DFT (r2SCAN) gives ordered Ga₀.₇₅Al₀.₂₅N [P3m1] (+1.6% uniaxial strain along [0001]) a unit-cell parameter a of 3.158 Å, a cell length c of 20.91 Å, a density ρ of 5.373 g/cm³, an average nearest-neighbor distance of 1.931 Å, a shortest bond length from Al to its first coordination sphere of 1.906 Å and a largest Al–ligand distance in the first coordination shell of 1.917 Å.
hybrid DFT (HSE06) gives CdSnMg₂Se₄ [C2/m] (+0.75% biaxial strain in the (010) plane) a unit-cell parameter a of 13.49 Å, a b lattice parameter of 3.982 Å, a cell length c of 6.959 Å, a density ρ of 5.371 g/cm³, an average nearest-neighbor distance of 2.790 Å and a shortest bond length from Se to its first coordination sphere of 2.743 Å.
r2SCAN+D3(BJ) gives C₄H₁₁NO₂ [P2₁/c] (at 3 GPa) a unit-cell parameter a of 5.623 Å, a b lattice parameter of 9.875 Å, a cell length c of 10.23 Å, a density ρ of 1.497 g/cm³, an average nearest-neighbor distance of 1.086 Å and a shortest bond length from C to its first coordination sphere of 1.088 Å. Experimentally, C4H11NO2 (P21/c) has a = 6.086 Å (single crystal, 200 K, single-crystal X-ray diffraction, on the paper's own axes).
DFT (r2SCAN) predicts that WTa₇ [Cmmm] (+1% uniaxial strain along [100]) has a unit-cell parameter a of 6.644 Å, a b lattice parameter of 13.13 Å, a cell length c of 3.273 Å, a density ρ of 16.88 g/cm³, an average nearest-neighbor distance of 2.828 Å and a shortest bond length from W to its first coordination sphere of 2.806 Å.
DFT-PBEsol gives Fe₆MoTi₅ [Immm] (+2.4% uniaxial strain along [100]) a unit-cell parameter a of 4.232 Å, a b lattice parameter of 5.809 Å, a cell length c of 12.26 Å, a density ρ of 7.384 g/cm³, an average nearest-neighbor distance of 2.502 Å and a shortest bond length from Fe to its first coordination sphere of 2.499 Å.
DFT (r2SCAN) predicts that Zn₅Cu₄ [I4/mmm] has a unit-cell parameter a of 8.150 Å, a cell length c of 3.439 Å, a density ρ of 8.449 g/cm³ and an average nearest-neighbor distance of 2.556 Å.
HSE06+D3 gives carbon diselenide [P4₂/mnm] a unit-cell parameter a of 5.821 Å, a cell length c of 6.323 Å, a density ρ of 2.634 g/cm³, an average nearest-neighbor distance of 1.686 Å, a shortest bond length from Se to its first coordination sphere of 1.686 Å and a largest Se–ligand distance in the first coordination shell of 1.686 Å.
DFT (r2SCAN) predicts that Pb2HfTiO6 [Fm-3m] has a unit-cell parameter a of 8.060 Å, a density ρ of 9.345 g/cm³ and an average nearest-neighbor distance of 2.149 Å.
DFT (r2SCAN) predicts that Nb2CoCu [I4/mmm] (-1.5% uniaxial strain along [110]) has a unit-cell parameter a of 3.794 Å, a cell length c of 15.90 Å, a density ρ of 8.947 g/cm³, an average nearest-neighbor distance of 2.561 Å, a shortest bond length from Nb to its first coordination sphere of 2.497 Å and a largest Nb–ligand distance in the first coordination shell of 3.022 Å.
hybrid DFT (HSE06) gives MnCuO₂ [P1̄] a unit-cell parameter a of 2.879 Å, a b lattice parameter of 3.176 Å, a cell length c of 5.892 Å, a density ρ of 5.357 g/cm³, an average nearest-neighbor distance of 1.861 Å and a shortest bond length from Mn to its first coordination sphere of 1.917 Å. In the lab, it shows a = 5.575, b = 2.88, c = 5.893 Å (triclinic distorted delafossite, C-1 setting, 2 K, neutron powder diffraction, on the paper's own axes). In the lab, MnCuO2 (crednerite, C2/m) shows a density of 5.46 g/cm³ (calculated from X-ray cell).
DFT (r2SCAN) predicts that Rh2O3(II)-type iron(III) oxide has a unit-cell parameter a of 7.460 Å, a b lattice parameter of 5.101 Å, a cell length c of 5.254 Å, a density ρ of 5.304 g/cm³, an average nearest-neighbor distance of 1.978 Å and a shortest bond length from Fe to its first coordination sphere of 1.977 Å. In the lab, Fe2O3 (α, R-3c) shows a density of 5.24 g/cm³ (mineral).
DFT (r2SCAN) gives Au₂SrBa₃O [C2/m] a unit-cell parameter a of 7.295 Å, a b lattice parameter of 16.90 Å, a cell length c of 4.985 Å, a density ρ of 6.728 g/cm³, an average nearest-neighbor distance of 2.878 Å and a β (conventional cell) of 133.1 deg.
hybrid DFT (HSE06) gives Be2Zn2STe3 [Pmm2] (at 2 GPa) a unit-cell parameter a of 3.971 Å, a b lattice parameter of 4.000 Å, a cell length c of 11.33 Å, a density ρ of 5.200 g/cm³, an average nearest-neighbor distance of 2.404 Å and a shortest bond length from Te to its first coordination sphere of 2.417 Å.
DFT-PBEsol predicts that Sn₃CdPb₂S₆ [C2/m] (-2% uniaxial strain along [100]) has a unit-cell parameter a of 17.37 Å, a b lattice parameter of 4.098 Å, a cell length c of 8.166 Å, a density ρ of 6.278 g/cm³, an average nearest-neighbor distance of 2.722 Å and a shortest bond length from S to its first coordination sphere of 2.600 Å.
DFT (r2SCAN) predicts that Fe₂Ba₂NaN₃ [C2/c] has a unit-cell parameter a of 6.786 Å, a b lattice parameter of 11.85 Å, a cell length c of 7.222 Å, a density ρ of 5.165 g/cm³, an average nearest-neighbor distance of 2.145 Å and a β (conventional cell) of 90.05 deg.
hybrid DFT (HSE06) predicts that CdAuF5 [P-1] (-0.75% biaxial strain in the (001) plane) has a unit-cell parameter a of 4.172 Å, a b lattice parameter of 5.248 Å, a cell length c of 5.933 Å, a density ρ of 5.516 g/cm³, an average nearest-neighbor distance of 1.966 Å and a shortest bond length from Au to its first coordination sphere of 1.915 Å.